| Formula | Space group | Case | expt. | Method | Remark | V/N [Å^3/atom] |
|---|---|---|---|---|---|---|
| antifluorite K$_{2}$S | - | 2 GPa | K2S (Fm-3m) at ambient pressure: volume = 33.65 Å³/atom (diffraction) | PBEsol | - | 30.0 |
| WAl$_{5}$ | P6$_{3}$22 | - | - | EAM (force field) | - | 16.9 |
| L12 Ag$_{3}$In | - | - | volume = 17.79 Å³/atom (diffraction) | BLYP | - | 20.9 |
| α-Li$_{2}$O | - | - | volume = 8.23 Å³/atom (diffraction) | PBEsol | - | 8.0 |
| ZnO | F$\bar{4}$3m | (001)-plane biaxial strain: -0.75% | unstrained ZnO (P63mc): volume = 11.90 Å³/atom (293 K, diffraction) | Tersoff (force field) | - | 11.7 |
| RhAl | P6$_{3}$/mmc | - | - | rev-vdW-DF2 | - | 14.2 |
| NiCuGa | P3m1 | - | - | PBEsol | - | 12.1 |
| fcc Ir | Fm-3m | - | volume = 14.15 Å³/atom (diffraction) | r2SCAN | - | 14.2 |
| Mg$_{3}$ZnO$_{4}$ | Pm$\bar{3}$m | (001)-plane biaxial strain: -3% | - | PBEsol | - | 9.1 |
| Ta2MoCN2 | Amm2 | - | - | PBE | - | 11.4 |
| TiHfCAs | P4/mmm | - | - | PBEsol | - | 15.0 |
| cubic GaP | - | (001)-plane biaxial strain: +0.75% | unstrained GaP (F-43m): volume = 20.24 Å³/atom (diffraction) | PBEsol | - | 20.3 |
| AlB3As4 | P-43m | - | - | PBEsol | - | 15.9 |
| hcp Zn | P6$_{3}$/mmc | - | volume = 15.21 Å³/atom (diffraction) | r2SCAN | - | 14.4 |
| ScIn$_{3}$N$_{4}$ | Pm$\bar{3}$m | - | - | PET-OMAD-S (machine-learned potential) | - | 12.3 |
| β-Sn | I41/amd | at 3 GPa | Sn (I41/amd) at ambient pressure: volume = 27.05 Å³/atom (diffraction) | LDA+SOC | - | 25.2 |
| LaAuGe | P6$_{3}$mc | (0001)-plane biaxial strain: -1.5% | unstrained LaAuGe (P63mc): volume = 23.45 Å³/atom (diffraction) | PET-MAD-S 1.6 (machine-learned potential) | doubtful | 23.5 |
| antifluorite Be$_{2}$B | Fm$\bar{3}$m | - | volume = 8.49 Å³/atom (diffraction) | PBE | - | 8.0 |
| PbAlGeH | P3m1 | - | - | LDA | - | 18.0 |
| CoAuAl$_{2}$ | Fm$\bar{3}$m | - | - | PBE | - | 14.1 |
| In | I4/mmm | (001)-plane biaxial strain: +0.5% | unstrained In (I4/mmm): volume = 25.49 Å³/atom (diffraction) | PET-OMAD-S (machine-learned potential) | - | 25.6 |
| CuWMoAl | F-43m | - | - | EAM (force field) | - | 15.7 |
| Os | P63/mmc | - | volume = 13.98 Å³/atom (diffraction) | r2SCAN | - | 14.0 |
| zinc-blende BP | F$\bar{4}$3m | - | volume = 11.68 Å³/atom (diffraction) | PET-OMat-S (machine-learned potential) | - | 11.7 |
| BeZnSeTe | P3m1 | (0001)-plane biaxial strain: -1% | - | optB86b-vdW+U | - | 22.3 |
| w-AlN | - | (0001)-plane biaxial strain: +2.4% | unstrained AlN (P63mc): volume = 10.43 Å³/atom (diffraction) | WC | - | 10.9 |
| K$_{2}$SrC$_{2}$O$_{6}$ | R$\bar{3}$m | - | - | MACE-MPA-0 (machine-learned potential) | - | 15.7 |
| NaCl-type CsH | - | - | volume = 32.40 Å³/atom (diffraction) | PBEsol | - | 30.7 |
| BN | P$\bar{6}$m2 | - | BN (F-43m): volume = 5.91 Å³/atom (diffraction) | LDA | - | 8.6 |
| cubic diamond (C) | - | 12 GPa | C (Fd-3m) at ambient pressure: volume = 5.67 Å³/atom (313 K, diffraction) | PBE+D3(BJ) | - | 5.5 |
| CoAgAl3 | P3m1 | - | - | PBEsol | - | 15.1 |
| hcp Ag | P6$_{3}$/mmc | (0001)-plane biaxial strain: -0.5% | unstrained Ag (P63/mmc): volume = 17.81 Å³/atom (diffraction) | PET-MAD-S 1.6 (machine-learned potential) | - | 17.4 |